Relaxed structures from a DFT study of Rh on Mo's site in MoSe2 (P63/mmc)

They can include metastable forms and reference structures, such as a clean host or a free molecule. Learned potentials proposed many of the starting structures, and made any amorphous part.

A periodic cell (Mo17RhSe36, charge -1), relaxed in r2SCAN+rVV10 with forces of up to 0.14 eV/Å left:
54
Lattice="9.916 0 0 4.958 8.5875 0 0 0 13.0926" pbc="T T T"
Se 1.881 0.782 1.434
Se 4.999 0.923 1.6
Se 8.21 0.985 1.593
Se 6.563 3.86 1.642
Se 8.342 6.573 1.612
Se 11.573 6.631 1.643
Se 4.953 6.668 1.624
Se 3.21 3.805 1.662
Se 9.844 3.632 1.874
Rh 10.13 1.387 3.046
Mo 3.289 1.825 3.25
Mo 6.723 7.598 3.22
Mo 6.527 1.985 3.277
Mo 4.899 4.76 3.291
Mo 9.938 7.599 3.29
Mo 13.201 7.673 3.255
Mo 8.157 4.794 3.382
Mo 11.492 4.774 3.363
Se 8.38 1.142 4.782
Se 1.699 0.88 4.888
Se 4.965 0.93 4.938
Se 3.244 3.768 4.937
Se 4.971 6.724 4.887
Se 6.511 3.833 4.992
Se 8.273 6.711 4.983
Se 11.609 6.724 4.955
Se 9.842 4.016 5.142
Se 8.255 4.764 8.147
Se 11.56 4.767 8.144
Se 3.3 1.902 8.156
Se 6.606 1.904 8.155
Se 9.913 1.901 8.155
Se 4.946 4.771 8.152
Se 6.603 7.627 8.158
Se 9.914 7.628 8.152
Se 13.216 7.632 8.154
Mo 1.653 0.951 9.818
Mo 4.959 0.952 9.815
Mo 8.264 0.956 9.816
Mo 3.3 3.818 9.813
Mo 6.606 3.818 9.814
Mo 9.915 3.818 9.807
Mo 4.954 6.679 9.814
Mo 8.263 6.673 9.809
Mo 11.569 6.674 9.812
Se 3.304 1.906 11.472
Se 6.605 1.905 11.472
Se 9.912 1.905 11.474
Se 4.946 4.766 11.473
Se 8.26 4.761 11.47
Se 11.557 4.763 11.473
Se 6.608 7.619 11.47
Se 9.911 7.622 11.47
Se 13.212 7.629 11.474

A periodic cell (Mo17RhSe36, charge -1, atomic moments summing to 1.8 μB), relaxed in r2SCAN+rVV10 with forces of up to 0.13 eV/Å left:
54
Lattice="9.916 0 0 4.958 8.5875 0 0 0 13.0926" pbc="T T T"
Se 1.726 0.905 1.609
Se 4.971 0.929 1.569
Se 3.289 3.813 1.619
Se 6.582 3.84 1.611
Se 4.96 6.697 1.618
Se 8.296 6.686 1.565
Se 11.556 6.681 1.586
Se 8.308 1.026 1.725
Se 9.872 3.791 1.686
Rh 10.096 1.876 3.245
Mo 3.366 1.884 3.271
Mo 6.494 1.945 3.278
Mo 4.939 4.78 3.27
Mo 11.573 4.807 3.271
Mo 8.173 4.862 3.277
Mo 6.675 7.571 3.267
Mo 9.911 7.623 3.273
Mo 13.19 7.581 3.269
Se 8.303 1.022 4.826
Se 1.714 0.915 4.92
Se 3.29 3.813 4.921
Se 6.578 3.845 4.937
Se 9.871 3.808 4.873
Se 4.961 6.697 4.922
Se 4.96 0.925 4.98
Se 8.292 6.696 4.98
Se 11.558 6.681 4.956
Se 3.301 1.909 8.155
Se 6.608 1.908 8.154
Se 9.912 1.909 8.154
Se 4.952 4.772 8.153
Se 8.26 4.769 8.154
Se 11.563 4.769 8.152
Se 6.606 7.632 8.157
Se 9.916 7.635 8.155
Se 13.216 7.637 8.153
Mo 1.654 0.958 9.814
Mo 4.959 0.961 9.815
Mo 8.265 0.96 9.815
Mo 3.304 3.821 9.815
Mo 6.61 3.821 9.814
Mo 9.916 3.821 9.815
Mo 4.956 6.685 9.814
Mo 8.266 6.682 9.814
Mo 11.572 6.681 9.815
Se 3.3 1.909 11.475
Se 6.608 1.909 11.475
Se 9.913 1.907 11.475
Se 4.952 4.772 11.475
Se 8.258 4.77 11.473
Se 11.563 4.769 11.476
Se 6.606 7.632 11.472
Se 9.915 7.633 11.473
Se 13.216 7.636 11.475

A periodic cell (Mo17RhSe36, charge +1), relaxed in r2SCAN+rVV10 with forces of up to 0.12 eV/Å left:
54
Lattice="9.916 0 0 4.958 8.5875 0 0 0 13.0926" pbc="T T T"
Se 4.965 0.976 1.61
Se 3.294 3.801 1.621
Se 6.657 3.804 1.619
Se 9.931 3.96 1.576
Se 4.968 6.593 1.581
Se 8.283 6.715 1.577
Se 11.569 6.721 1.588
Se 1.548 0.945 1.716
Se 8.403 0.952 1.715
Mo 3.303 1.897 3.275
Mo 6.628 1.901 3.272
Rh 9.935 2.205 3.272
Mo 4.97 4.729 3.273
Mo 8.299 4.839 3.273
Mo 11.556 4.822 3.273
Mo 6.584 7.489 3.271
Mo 13.265 7.505 3.27
Mo 9.916 7.666 3.273
Se 1.551 0.942 4.835
Se 8.403 0.949 4.829
Se 4.968 0.975 4.936
Se 3.295 3.801 4.926
Se 6.659 3.804 4.925
Se 9.929 3.963 4.971
Se 4.967 6.593 4.96
Se 8.282 6.717 4.968
Se 11.573 6.723 4.956
Se 3.314 1.907 8.161
Se 6.624 1.906 8.161
Se 9.927 1.911 8.163
Se 4.97 4.766 8.164
Se 8.273 4.774 8.163
Se 11.582 4.774 8.162
Se 6.621 7.637 8.163
Se 9.928 7.638 8.164
Se 13.235 7.635 8.163
Mo 1.668 0.962 9.82
Mo 4.975 0.962 9.818
Mo 8.281 0.961 9.819
Mo 3.321 3.819 9.819
Mo 6.629 3.818 9.819
Mo 9.933 3.825 9.818
Mo 4.976 6.683 9.819
Mo 8.28 6.688 9.819
Mo 11.587 6.688 9.819
Se 3.316 1.908 11.477
Se 6.624 1.907 11.477
Se 9.927 1.913 11.474
Se 4.969 4.766 11.474
Se 8.274 4.773 11.473
Se 11.581 4.774 11.474
Se 6.621 7.636 11.476
Se 9.93 7.638 11.474
Se 13.235 7.634 11.475

A periodic cell (Mo17RhSe36, charge +1, atomic moments summing to 1.8 μB), relaxed in r2SCAN+rVV10:
54
Lattice="9.916 0 0 4.958 8.5875 0 0 0 13.0926" pbc="T T T"
Se 1.662 0.916 1.634
Se 4.97 0.95 1.597
Se 3.283 3.808 1.613
Se 6.591 3.828 1.601
Se 9.886 3.848 1.634
Se 4.957 6.659 1.6
Se 8.281 6.692 1.575
Se 11.565 6.694 1.591
Se 8.349 1.003 1.694
Mo 3.314 1.885 3.27
Mo 6.57 1.939 3.271
Rh 10.051 1.988 3.27
Mo 4.937 4.759 3.27
Mo 8.203 4.827 3.27
Mo 11.551 4.796 3.269
Mo 6.627 7.554 3.269
Mo 9.919 7.635 3.269
Mo 13.224 7.578 3.268
Se 8.35 1.002 4.845
Se 1.662 0.915 4.906
Se 4.969 0.949 4.942
Se 3.283 3.808 4.926
Se 6.592 3.828 4.939
Se 9.886 3.849 4.904
Se 4.956 6.659 4.937
Se 11.566 6.694 4.946
Se 8.281 6.692 4.963
Se 3.301 1.905 8.159
Se 6.608 1.905 8.159
Se 9.913 1.906 8.161
Se 4.952 4.767 8.162
Se 8.259 4.768 8.16
Se 11.564 4.769 8.159
Se 6.607 7.631 8.161
Se 9.914 7.633 8.161
Se 13.218 7.633 8.159
Mo 1.654 0.957 9.817
Mo 4.961 0.958 9.817
Mo 8.266 0.958 9.816
Mo 3.305 3.818 9.816
Mo 6.612 3.818 9.816
Mo 9.918 3.819 9.816
Mo 4.959 6.683 9.816
Mo 8.266 6.682 9.816
Mo 11.572 6.683 9.816
Se 3.301 1.905 11.474
Se 6.609 1.906 11.474
Se 9.913 1.907 11.471
Se 4.952 4.768 11.471
Se 8.26 4.768 11.472
Se 11.564 4.769 11.473
Se 6.607 7.631 11.472
Se 9.914 7.632 11.472
Se 13.217 7.633 11.473

A periodic cell (Mo17RhSe36, charge +3), relaxed in r2SCAN+rVV10 with forces of up to 0.12 eV/Å left:
54
Lattice="9.916 0 0 4.958 8.5875 0 0 0 13.0926" pbc="T T T"
Se 4.957 0.957 1.619
Se 3.303 3.805 1.617
Se 6.617 3.812 1.612
Se 9.908 3.869 1.625
Se 4.962 6.651 1.601
Se 8.28 6.691 1.583
Se 11.559 6.689 1.603
Se 1.607 0.94 1.681
Se 8.321 0.959 1.673
Mo 3.302 1.903 3.286
Mo 6.604 1.909 3.284
Rh 9.919 2.023 3.285
Mo 4.956 4.755 3.278
Mo 8.245 4.811 3.28
Mo 11.569 4.788 3.28
Mo 6.617 7.545 3.279
Mo 9.909 7.638 3.281
Mo 13.224 7.57 3.274
Se 1.608 0.936 4.897
Se 4.959 0.959 4.946
Se 8.317 0.95 4.894
Se 3.302 3.813 4.944
Se 6.619 3.816 4.948
Se 9.909 3.875 4.93
Se 4.955 6.644 4.955
Se 8.277 6.693 4.979
Se 11.562 6.694 4.955
Se 3.303 1.899 8.163
Se 6.61 1.898 8.161
Se 9.916 1.903 8.165
Se 4.956 4.768 8.164
Se 8.265 4.769 8.161
Se 11.565 4.767 8.16
Se 6.611 7.632 8.161
Se 9.913 7.631 8.163
Se 13.221 7.631 8.159
Mo 1.658 0.956 9.817
Mo 4.963 0.954 9.816
Mo 8.268 0.957 9.814
Mo 3.309 3.818 9.81
Mo 6.62 3.817 9.808
Mo 9.921 3.82 9.81
Mo 4.963 6.686 9.814
Mo 8.267 6.684 9.814
Mo 11.574 6.683 9.81
Se 3.302 1.905 11.467
Se 6.61 1.906 11.467
Se 9.914 1.908 11.464
Se 4.958 4.766 11.458
Se 8.261 4.769 11.463
Se 11.567 4.771 11.464
Se 6.609 7.634 11.466
Se 9.916 7.628 11.464
Se 13.216 7.633 11.463

A periodic cell (Mo17RhSe36, charge -3), relaxed in r2SCAN+rVV10:
54
Lattice="9.916 0 0 4.958 8.5875 0 0 0 13.0926" pbc="T T T"
Se 1.832 0.882 1.493
Se 4.97 0.912 1.546
Se 8.111 0.929 1.52
Se 3.27 3.843 1.645
Se 6.611 3.869 1.629
Se 8.322 6.603 1.606
Se 11.535 6.617 1.597
Se 4.963 6.702 1.616
Se 9.906 3.599 1.9
Rh 9.938 1.273 3.038
Mo 3.415 1.91 3.245
Mo 6.482 1.958 3.246
Mo 6.72 7.642 3.223
Mo 13.129 7.646 3.232
Mo 4.947 4.797 3.276
Mo 9.934 7.609 3.282
Mo 8.213 4.813 3.365
Mo 11.57 4.835 3.358
Se 1.681 1.006 4.826
Se 8.272 1.071 4.797
Se 3.309 3.816 4.935
Se 4.965 6.753 4.879
Se 4.967 0.928 4.97
Se 6.562 3.84 4.957
Se 8.261 6.734 4.968
Se 11.592 6.733 4.979
Se 9.892 3.971 5.111
Se 3.304 1.921 8.136
Se 6.613 1.921 8.135
Se 9.914 1.918 8.129
Se 4.957 4.793 8.127
Se 8.261 4.779 8.125
Se 11.567 4.779 8.121
Se 6.608 7.645 8.138
Se 9.918 7.645 8.132
Se 13.222 7.648 8.13
Mo 1.654 0.97 9.8
Mo 4.965 0.969 9.797
Mo 8.267 0.968 9.8
Mo 3.305 3.838 9.796
Mo 6.611 3.832 9.797
Mo 9.919 3.832 9.79
Mo 4.959 6.696 9.798
Mo 8.268 6.683 9.794
Mo 11.573 6.683 9.793
Se 3.309 1.926 11.456
Se 6.613 1.924 11.461
Se 9.916 1.92 11.463
Se 4.957 4.786 11.461
Se 8.264 4.776 11.461
Se 11.562 4.779 11.463
Se 6.615 7.641 11.458
Se 9.918 7.638 11.454
Se 13.217 7.644 11.462

A periodic cell (Mo17RhSe36, charge -2, atomic moments summing to 0.9 μB), relaxed in r2SCAN+rVV10 with forces of up to 0.14 eV/Å left:
54
Lattice="9.916 0 0 4.958 8.5875 0 0 0 13.0926" pbc="T T T"
Se 1.864 0.802 1.457
Se 4.986 0.903 1.58
Se 8.163 0.953 1.569
Se 6.588 3.857 1.64
Se 8.341 6.574 1.614
Se 11.558 6.623 1.615
Se 4.958 6.67 1.627
Se 3.234 3.808 1.661
Se 9.883 3.596 1.902
Rh 10.042 1.316 3.04
Mo 6.723 7.6 3.223
Mo 13.166 7.65 3.248
Mo 3.344 1.845 3.251
Mo 6.502 1.965 3.266
Mo 4.921 4.764 3.287
Mo 9.944 7.593 3.291
Mo 8.184 4.791 3.379
Mo 11.532 4.817 3.365
Se 8.334 1.105 4.786
Se 1.695 0.916 4.87
Se 3.272 3.772 4.934
Se 4.968 6.725 4.882
Se 4.965 0.916 4.955
Se 6.534 3.828 4.98
Se 8.274 6.711 4.979
Se 11.605 6.728 4.982
Se 9.87 3.979 5.128
Se 9.916 1.898 8.148
Se 4.952 4.769 8.145
Se 8.261 4.758 8.139
Se 11.563 4.761 8.136
Se 9.917 7.624 8.147
Se 13.221 7.628 8.149
Se 3.304 1.899 8.153
Se 6.61 1.9 8.152
Se 6.607 7.623 8.154
Mo 1.656 0.949 9.815
Mo 4.964 0.948 9.813
Mo 8.268 0.952 9.814
Mo 3.304 3.816 9.81
Mo 6.611 3.814 9.812
Mo 9.919 3.814 9.805
Mo 4.959 6.675 9.813
Mo 8.268 6.665 9.807
Mo 11.572 6.668 9.808
Se 3.308 1.903 11.471
Se 6.61 1.903 11.473
Se 9.916 1.901 11.475
Se 4.952 4.763 11.473
Se 8.264 4.756 11.471
Se 11.561 4.76 11.473
Se 6.613 7.618 11.471
Se 9.915 7.617 11.468
Se 13.216 7.625 11.474

A periodic cell (Mo17RhSe36, atomic moments summing to 0.9 μB), relaxed in r2SCAN+rVV10 with forces of up to 0.12 eV/Å left:
54
Lattice="9.916 0 0 4.958 8.5875 0 0 0 13.0926" pbc="T T T"
Se 4.973 0.954 1.571
Se 3.297 3.795 1.626
Se 6.651 3.802 1.627
Se 9.927 3.958 1.565
Se 4.971 6.603 1.586
Se 8.283 6.712 1.587
Se 11.571 6.714 1.596
Se 1.559 0.967 1.727
Se 8.39 0.973 1.727
Mo 3.36 1.875 3.272
Mo 6.574 1.887 3.274
Rh 9.936 2.198 3.274
Mo 4.968 4.733 3.272
Mo 8.286 4.834 3.273
Mo 11.566 4.814 3.273
Mo 6.589 7.502 3.271
Mo 13.265 7.513 3.271
Mo 9.917 7.672 3.273
Se 1.56 0.965 4.823
Se 8.389 0.971 4.819
Se 3.297 3.795 4.918
Se 6.651 3.803 4.918
Se 11.574 6.715 4.949
Se 4.969 0.952 4.976
Se 9.926 3.959 4.98
Se 4.97 6.603 4.956
Se 8.282 6.713 4.958
Se 3.315 1.908 8.16
Se 6.625 1.907 8.16
Se 9.928 1.912 8.162
Se 4.969 4.767 8.161
Se 8.273 4.773 8.162
Se 11.582 4.774 8.162
Se 6.621 7.637 8.161
Se 9.928 7.638 8.162
Se 13.236 7.636 8.161
Mo 1.667 0.962 9.819
Mo 4.975 0.962 9.819
Mo 8.283 0.961 9.819
Mo 3.322 3.82 9.819
Mo 6.627 3.82 9.819
Mo 9.933 3.824 9.819
Mo 4.975 6.683 9.818
Mo 8.28 6.688 9.819
Mo 11.587 6.688 9.818
Se 3.315 1.908 11.478
Se 6.625 1.907 11.478
Se 9.927 1.912 11.477
Se 4.969 4.768 11.477
Se 8.273 4.773 11.474
Se 11.582 4.774 11.475
Se 6.62 7.636 11.476
Se 9.93 7.636 11.476
Se 13.235 7.635 11.476

A periodic cell (Mo17RhSe36, atomic moments summing to 2.7 μB), relaxed in r2SCAN+rVV10:
54
Lattice="9.916 0 0 4.958 8.5875 0 0 0 13.0926" pbc="T T T"
Se 4.971 0.947 1.589
Se 3.317 3.826 1.614
Se 6.622 3.83 1.613
Se 4.974 6.686 1.616
Se 8.298 6.696 1.579
Se 11.565 6.691 1.585
Se 1.662 0.949 1.657
Se 8.29 0.97 1.672
Se 9.919 3.833 1.651
Mo 3.358 1.914 3.272
Mo 6.564 1.925 3.274
Rh 9.951 1.938 3.274
Mo 4.967 4.774 3.273
Mo 8.241 4.837 3.273
Mo 11.6 4.817 3.273
Mo 6.661 7.577 3.272
Mo 9.923 7.631 3.272
Mo 13.204 7.58 3.272
Se 1.662 0.951 4.888
Se 8.291 0.97 4.873
Se 3.317 3.825 4.931
Se 6.623 3.83 4.932
Se 9.918 3.832 4.893
Se 4.974 6.685 4.929
Se 4.969 0.945 4.956
Se 8.298 6.696 4.966
Se 11.567 6.692 4.959
Se 3.316 1.915 8.161
Se 6.623 1.914 8.161
Se 9.927 1.915 8.161
Se 4.969 4.777 8.161
Se 8.275 4.777 8.162
Se 11.58 4.777 8.161
Se 6.622 7.64 8.161
Se 9.928 7.641 8.162
Se 13.233 7.641 8.16
Mo 1.668 0.966 9.819
Mo 4.974 0.966 9.819
Mo 8.28 0.965 9.819
Mo 3.322 3.827 9.819
Mo 6.627 3.827 9.819
Mo 9.933 3.827 9.819
Mo 4.974 6.691 9.819
Mo 8.28 6.69 9.819
Mo 11.586 6.69 9.819
Se 3.316 1.915 11.477
Se 6.623 1.914 11.478
Se 9.928 1.914 11.476
Se 4.969 4.777 11.477
Se 8.275 4.776 11.476
Se 11.58 4.776 11.477
Se 6.622 7.641 11.476
Se 9.929 7.64 11.476
Se 13.233 7.641 11.477

A periodic cell (Mo17RhSe36, charge +2, atomic moments summing to 0.9 μB), relaxed in r2SCAN+rVV10 with forces of up to 0.16 eV/Å left:
54
Lattice="9.916 0 0 4.958 8.5875 0 0 0 13.0926" pbc="T T T"
Se 4.97 0.977 1.611
Se 3.308 3.814 1.614
Se 6.645 3.82 1.611
Se 9.927 3.926 1.594
Se 4.971 6.636 1.589
Se 8.29 6.711 1.577
Se 11.57 6.713 1.591
Se 1.584 0.956 1.692
Se 8.362 0.964 1.685
Mo 3.309 1.912 3.276
Mo 6.625 1.918 3.275
Rh 9.927 2.126 3.275
Mo 4.971 4.753 3.273
Mo 8.28 4.83 3.274
Mo 11.571 4.813 3.273
Mo 6.613 7.531 3.271
Mo 13.246 7.549 3.269
Mo 9.921 7.661 3.273
Se 1.583 0.953 4.86
Se 4.971 0.977 4.937
Se 8.362 0.96 4.861
Se 3.308 3.817 4.933
Se 6.645 3.821 4.936
Se 9.927 3.927 4.95
Se 4.969 6.634 4.953
Se 8.288 6.713 4.969
Se 11.573 6.716 4.953
Se 3.317 1.914 8.164
Se 6.624 1.913 8.163
Se 9.929 1.918 8.166
Se 4.97 4.778 8.167
Se 8.276 4.782 8.164
Se 11.581 4.781 8.163
Se 6.624 7.645 8.164
Se 9.928 7.645 8.166
Se 13.235 7.643 8.163
Mo 1.67 0.969 9.82
Mo 4.976 0.969 9.82
Mo 8.282 0.969 9.819
Mo 3.322 3.829 9.818
Mo 6.631 3.828 9.817
Mo 9.934 3.833 9.816
Mo 4.976 6.696 9.819
Mo 8.28 6.696 9.819
Mo 11.588 6.696 9.818
Se 3.316 1.917 11.476
Se 6.625 1.917 11.475
Se 9.928 1.92 11.472
Se 4.971 4.778 11.469
Se 8.275 4.782 11.471
Se 11.581 4.782 11.472
Se 6.622 7.646 11.475
Se 9.93 7.644 11.472
Se 13.233 7.644 11.473

A periodic cell (Mo17RhSe36, atomic moments summing to 0.9 μB), relaxed in r2SCAN+rVV10 with forces of up to 0.16 eV/Å left:
54
Lattice="9.916 0 0 4.958 8.5875 0 0 0 13.0926" pbc="T T T"
Se 8.336 6.684 1.522
Se 1.765 0.876 1.573
Se 5.027 0.94 1.562
Se 3.308 3.799 1.592
Se 6.602 3.838 1.562
Se 9.903 3.827 1.628
Se 4.998 6.672 1.576
Se 11.609 6.687 1.556
Se 8.427 1.046 1.707
Mo 3.368 1.862 3.238
Mo 6.587 1.968 3.24
Rh 10.218 1.953 3.233
Mo 4.965 4.763 3.237
Mo 11.581 4.803 3.237
Mo 8.178 4.852 3.238
Mo 6.702 7.529 3.235
Mo 9.964 7.618 3.237
Mo 13.256 7.577 3.236
Se 8.429 1.045 4.763
Se 9.9 3.824 4.837
Se 1.761 0.875 4.903
Se 5.024 0.937 4.913
Se 3.308 3.8 4.883
Se 6.604 3.84 4.914
Se 4.997 6.671 4.896
Se 11.609 6.689 4.918
Se 8.335 6.685 4.951
Se 3.308 1.908 8.138
Se 6.614 1.91 8.138
Se 9.918 1.907 8.137
Se 4.955 4.769 8.138
Se 8.263 4.769 8.139
Se 11.568 4.77 8.136
Se 6.612 7.631 8.139
Se 9.921 7.635 8.139
Se 13.222 7.635 8.137
Mo 1.659 0.958 9.795
Mo 4.967 0.96 9.796
Mo 8.272 0.96 9.795
Mo 3.309 3.821 9.796
Mo 6.615 3.822 9.797
Mo 9.922 3.819 9.795
Mo 4.963 6.683 9.795
Mo 8.271 6.683 9.796
Mo 11.576 6.683 9.796
Se 3.307 1.908 11.454
Se 6.615 1.909 11.454
Se 9.919 1.907 11.453
Se 4.954 4.771 11.453
Se 8.266 4.77 11.452
Se 11.566 4.77 11.455
Se 6.611 7.632 11.453
Se 9.921 7.633 11.451
Se 13.223 7.635 11.454

A periodic cell (Mo17RhSe36, atomic moments summing to 0.8 μB), relaxed in r2SCAN+rVV10 with forces of up to 0.16 eV/Å left:
54
Lattice="9.916 0 0 4.958 8.5875 0 0 0 13.0926" pbc="T T T"
Se 1.624 0.865 1.584
Se 4.946 0.966 1.599
Se 3.259 3.782 1.612
Se 6.645 3.795 1.618
Se 9.901 3.932 1.579
Se 4.944 6.575 1.563
Se 8.272 6.692 1.563
Se 11.548 6.708 1.573
Se 8.398 0.925 1.684
Mo 6.573 7.491 3.226
Mo 13.243 7.498 3.247
Mo 3.269 1.869 3.252
Mo 6.626 1.877 3.252
Rh 9.781 2.255 3.324
Mo 4.941 4.713 3.255
Mo 8.291 4.834 3.278
Mo 11.519 4.808 3.259
Mo 9.898 7.655 3.254
Se 1.502 0.943 4.776
Se 8.348 0.92 4.843
Se 4.951 0.969 4.906
Se 3.26 3.778 4.903
Se 6.63 3.791 4.905
Se 4.955 6.591 4.926
Se 8.249 6.726 4.941
Se 11.558 6.716 4.936
Se 9.905 3.996 5.005
Se 3.301 1.902 8.15
Se 6.612 1.902 8.152
Se 9.917 1.907 8.154
Se 4.958 4.763 8.154
Se 8.26 4.772 8.155
Se 11.571 4.77 8.154
Se 6.61 7.634 8.153
Se 9.914 7.633 8.155
Se 13.223 7.631 8.154
Mo 1.658 0.956 9.813
Mo 4.961 0.958 9.81
Mo 8.27 0.956 9.811
Mo 3.31 3.814 9.81
Mo 6.616 3.815 9.811
Mo 9.921 3.821 9.809
Mo 4.964 6.679 9.81
Mo 8.266 6.684 9.813
Mo 11.575 6.684 9.81
Se 3.304 1.903 11.472
Se 6.613 1.903 11.471
Se 9.916 1.908 11.468
Se 4.958 4.762 11.467
Se 8.262 4.769 11.466
Se 11.571 4.769 11.466
Se 6.609 7.632 11.471
Se 9.918 7.634 11.468
Se 13.224 7.631 11.469

A periodic cell (Mo17RhSe36, charge -2, atomic moments summing to 0.9 μB), relaxed in r2SCAN+rVV10 with forces of up to 0.16 eV/Å left:
54
Lattice="9.916 0 0 4.958 8.5875 0 0 0 13.0926" pbc="T T T"
Se 8.055 0.857 1.399
Se 4.861 0.927 1.578
Se 6.525 3.825 1.585
Se 4.905 6.639 1.587
Se 8.211 6.679 1.567
Se 11.472 6.652 1.573
Se 1.534 0.896 1.709
Se 3.18 3.774 1.658
Se 9.787 3.789 1.71
Mo 6.513 1.909 3.18
Mo 13.147 7.581 3.179
Mo 3.267 1.819 3.305
Mo 4.868 4.743 3.258
Mo 11.447 4.832 3.306
Mo 8.111 4.851 3.278
Mo 6.579 7.501 3.279
Mo 9.849 7.621 3.261
Rh 10.395 2.211 3.475
Se 8.421 1.069 4.615
Se 4.982 0.942 4.917
Se 3.222 3.799 4.92
Se 6.528 3.777 4.897
Se 4.853 6.664 4.899
Se 11.543 6.746 4.923
Se 1.71 0.827 5.021
Se 9.812 3.976 5.014
Se 8.221 6.685 4.982
Se 3.304 1.905 8.171
Se 6.61 1.899 8.171
Se 9.91 1.904 8.168
Se 4.953 4.765 8.172
Se 8.253 4.767 8.174
Se 11.563 4.77 8.167
Se 6.604 7.628 8.174
Se 9.916 7.633 8.178
Se 13.214 7.635 8.171
Mo 1.654 0.954 9.829
Mo 4.963 0.957 9.838
Mo 8.261 0.954 9.838
Mo 3.301 3.818 9.831
Mo 6.61 3.809 9.833
Mo 9.916 3.819 9.83
Mo 4.954 6.681 9.831
Mo 8.262 6.681 9.835
Mo 11.572 6.679 9.837
Se 3.299 1.905 11.495
Se 6.613 1.9 11.509
Se 9.914 1.905 11.493
Se 4.951 4.764 11.491
Se 8.259 4.765 11.493
Se 11.563 4.765 11.496
Se 6.603 7.632 11.493
Se 9.915 7.629 11.497
Se 13.217 7.634 11.506

A periodic cell (Mo17RhSe36, charge -3), relaxed in r2SCAN+rVV10 with forces of up to 0.15 eV/Å left:
54
Lattice="9.916 0 0 4.958 8.5875 0 0 0 13.0926" pbc="T T T"
Se 1.767 0.938 1.613
Se 4.966 0.901 1.556
Se 8.17 0.976 1.621
Se 3.296 3.823 1.627
Se 6.589 3.839 1.612
Se 11.559 6.644 1.592
Se 4.966 6.722 1.644
Se 8.292 6.658 1.581
Se 9.89 3.765 1.662
Rh 9.924 1.229 3.264
Mo 3.423 1.906 3.274
Mo 6.476 1.935 3.273
Mo 4.946 4.787 3.271
Mo 8.212 4.811 3.277
Mo 11.574 4.796 3.281
Mo 6.73 7.638 3.272
Mo 9.923 7.59 3.275
Mo 13.125 7.641 3.272
Se 1.758 0.941 4.929
Se 8.175 0.986 4.91
Se 3.303 3.825 4.925
Se 6.587 3.841 4.931
Se 9.89 3.776 4.903
Se 4.965 6.722 4.902
Se 4.964 0.898 4.992
Se 11.561 6.649 4.957
Se 8.289 6.662 4.967
Se 4.954 4.777 8.148
Se 8.265 4.764 8.146
Se 11.559 4.764 8.142
Se 3.307 1.91 8.161
Se 6.61 1.909 8.16
Se 9.914 1.909 8.151
Se 6.607 7.628 8.157
Se 9.918 7.631 8.156
Se 13.218 7.631 8.155
Mo 1.657 0.954 9.818
Mo 4.964 0.958 9.823
Mo 8.268 0.957 9.819
Mo 3.302 3.825 9.819
Mo 6.611 3.822 9.818
Mo 9.917 3.825 9.82
Mo 4.959 6.682 9.82
Mo 8.265 6.671 9.817
Mo 11.572 6.666 9.819
Se 3.304 1.91 11.482
Se 6.614 1.908 11.486
Se 9.916 1.906 11.483
Se 4.954 4.773 11.485
Se 8.262 4.764 11.492
Se 11.558 4.765 11.496
Se 6.611 7.629 11.482
Se 9.915 7.623 11.48
Se 13.217 7.632 11.484

A periodic cell (Mo17RhSe36, charge -1), relaxed in r2SCAN+rVV10 with forces of up to 0.12 eV/Å left:
54
Lattice="9.916 0 0 4.958 8.5875 0 0 0 13.0926" pbc="T T T"
Se 4.985 0.928 1.51
Se 3.299 3.787 1.632
Se 6.642 3.801 1.631
Se 9.923 3.955 1.557
Se 4.974 6.617 1.59
Se 8.285 6.71 1.592
Se 11.571 6.709 1.604
Se 1.586 0.994 1.745
Se 8.362 0.99 1.739
Mo 3.446 1.845 3.271
Mo 6.503 1.867 3.275
Rh 9.924 2.191 3.273
Mo 4.966 4.74 3.271
Mo 8.28 4.828 3.271
Mo 11.565 4.806 3.272
Mo 6.6 7.518 3.272
Mo 13.262 7.518 3.271
Mo 9.916 7.688 3.274
Se 1.585 0.992 4.805
Se 8.359 0.988 4.809
Se 3.298 3.788 4.91
Se 6.642 3.805 4.912
Se 11.573 6.71 4.942
Se 4.974 0.925 5.037
Se 9.92 3.953 4.985
Se 4.973 6.615 4.953
Se 8.283 6.709 4.953
Se 3.317 1.907 8.159
Se 6.625 1.907 8.159
Se 9.928 1.913 8.159
Se 4.97 4.768 8.158
Se 8.275 4.773 8.161
Se 11.583 4.773 8.162
Se 6.62 7.636 8.159
Se 9.929 7.639 8.159
Se 13.236 7.638 8.158
Mo 1.666 0.962 9.819
Mo 4.974 0.961 9.82
Mo 8.284 0.962 9.819
Mo 3.325 3.819 9.819
Mo 6.626 3.821 9.818
Mo 9.932 3.823 9.821
Mo 4.973 6.682 9.818
Mo 8.28 6.688 9.818
Mo 11.587 6.689 9.818
Se 3.314 1.907 11.481
Se 6.625 1.909 11.48
Se 9.928 1.911 11.482
Se 4.97 4.769 11.481
Se 8.272 4.774 11.476
Se 11.583 4.774 11.477
Se 6.619 7.635 11.477
Se 9.93 7.635 11.478
Se 13.235 7.635 11.477
